Compound, Symmetry, System, experimental value, Method, Remark, Result
Ga2AgNaTe4, I-4, -, -, MACE-MPA-0 (machine-learned potential), -, Hill-averaged shear modulus G_H 9.21 GPa; E_VRH 24.94 GPa; highest phonon frequency at q = 0 for the cell used in the calculation 185.6 1/cm; Poisson's ratio ν_H in the Hill approximation 0.353; polycrystalline longitudinal sound velocity 2.900 km s⁻¹; S-wave velocity of the polycrystalline material 1.382 km s⁻¹
SnZnCa, Pnma, "(001) face, 4.0 Å film", -, HSE06 hybrid DFT, doubtful: it includes the strain energy of another functional's geometry, surface energy 0.72 J/m^2
InCu2Pt3, Cmmm, "(010) face, 12.1 Å film", -, r2SCAN meta-GGA, -, density of states N(E) averaged over approximately E_F ± 0.2 eV 0.372 states/eV per atom
Zn4MgO5, R3m, -, "Mg0.2Zn0.8O (wurtzite, P63mc): band gap = 3.58 eV (film, 300 K, UV-Vis transmittance and reflectance)", GW (G0W0 from r2SCAN), -, calculated widest band gap in the vicinity of the Fermi level 2.632 eV; calculated HOMO-LUMO gap 2.632 eV